Simulation summary

Calculations on the Lu-Sc-Zn-In compound LuScZnIn (#139) ((110)-plane biaxial strain: -1.5%) with DFT (PBEsol) (remark: without LO-TO splitting) yield a maximum zone-center phonon frequency (no LO-TO splitting) of 213 cm-1.

With SevenNet-0 (machine-learned potential), we obtain for the magnesium beryllium zinc oxide MgBeZn2O4 (#156) a C11 of 90.27 GPa, a C12 of 184.5 GPa, a C13 of 94.71 GPa, a C33 of 255.9 GPa and a C44 of 39.06 GPa.

Calculations on the rubidium ruthenium oxide Rb4RuO4 (#12) (shear strain of +2.25% between the [100] and [010] directions) with DFT (PBEsol) yield a total magnetic moment per atom of 0.22 μB/atom.

With DFT (PBEsol), we obtain for ordered Mg0.5Zn0.5Ag (#225) a resistivity ρ at 300 K of 4.8 μΩ-cm.

Calculations on CsKTe (P42/mmc) with r2SCAN meta-GGA yield a volume per atom of 53.9 A^3/atom.

With DFT (PBEsol), we obtain for SrPtO3 (P6322) an average ε∞ of 4.619, a long-wavelength index of refraction (isotropic average) of 2.149 and a signed birefringence (nε − nω) of 0.593.

With r2SCAN meta-GGA, we obtain for LaHfSbO6 (#149) a unit-cell parameter a of 5.394 angstrom, a length of lattice vector c of 5.153 angstrom, a mass density of 6.844 g cm⁻³ and a ⟨dNN⟩ of 2.056 angstrom.

With r2SCANh, we obtain for Zr3TiN4O2 (Cm) (remark: doubtful: the cell and its end members may not have kept one structure) a ΔH_mix relative to Ti2N2O (C2/m) and Zr2N2O (C2/m) of 0.936 meV per atom.

Calculations on the hafnium tin sulfide Hf3SnS8 (#3) with PET-OMAD-S (machine-learned potential) yield a volume per atom of 21.5 A^3/atom.

Calculations on the ruthenium zinc silicide Ru3Zn2Si (#10) with DFT (PBEsol) yield a volume per atom of 12.9 A^3/atom.

With HSE06+D3(BJ), we obtain for TiW3S5Te3 (#156) a compression modulus of 66 GPa.

Calculations on the Sc-Ru-Pt compound Sc2RuPt (#123) with HSE06 hybrid DFT yield a compression modulus of 157 GPa.

Calculations on zincblende Si0.5Ge0.5 ((110)-plane biaxial strain: +1.2%) with r2SCAN meta-GGA yield a calculated lowest direct bandgap of 1.796 eV.

With PET-MAD-S 1.6 (machine-learned potential), we obtain for the Ru-Al compound Ru3Al5 (#25) a formation enthalpy of -0.44 eV atom⁻¹.

Calculations on MgSe2 (C2/m) with MS0 yield a volume per atom of 24.8 A^3/atom.

Calculations on the Co-Ag-Sn compound CoAgSn4 (#123) with PET-OMat-S (machine-learned potential) yield a compression modulus of 53 GPa.

Calculations on the magnesium hafnium nitride MgHfN2 (#166) (under 7.5 GPa) with DFT-LDA yield a calculated energy band gap of 1.04 eV.

Calculations on the Mn-Co-Ga compound Mn2CoGa (#216) ((001) in-plane biaxial strain of +3.6%, no out-of-plane cell relaxation) with DFT (PBEsol) (remark: doubtful) yield a calculated energy band gap of 0.00 eV. In the lab, unstrained Mn2CoGa (F-43m) shows a band gap of 0 eV (metallic, no gap).

Calculations on LuSi2NbO8 (#82) (at the lattice parameters of ScSi2NbO8) with r2SCAN meta-GGA yield a ⟨dNN⟩ of 1.715 angstrom and a mean Lu-site bond distance (CN = 8) of 2.238 angstrom.

With HSE06 hybrid DFT, we obtain for the Cu-Ir compound CuIr2 (#164) a calculated energy band gap of 0.00 eV.

Calculations on the rubidium sodium selenide RbNaSe (#129) with HSE06 hybrid DFT yield a volume per atom of 31.3 A^3/atom.

Calculations on Ti4MoWC4 (Pm) (+0.75% biaxial strain in the (001) plane) with r2SCAN meta-GGA yield a maximum first-shell bond length around titanium of 2.196 angstrom and a strain along the (001) plane normal of -0.453 %.

With r2SCAN+D3(BJ), we obtain for the silver hafnium bromide Ag2HfBr6 (#162) a calculated energy band gap of 2.42 eV.

With MACE-MPA-0 (machine-learned potential), we obtain for the sodium aluminum oxide NaAlO2 (#122) a formation enthalpy of -2.71 eV atom⁻¹. Experiment gives NaAlO2 (Pna21) a formation enthalpy of -1137.3 kJ/mol, or -2.9468 eV/atom (298 K).